DFT results

Calculations on CdCl2-type cobalt(II) chloride (R-3m, No. 166) with hybrid DFT (HSE06) yield a calculated E_g (direct) of 4.25 eV. In experiments on CoCl2 (R-3m), the optical gap is 3.35 eV (single crystal, charge-transfer absorption edge).
With hybrid DFT (HSE06), we obtain for Ce3Th2O9 (Cm) a calculated E_g (direct) of 0.26 eV.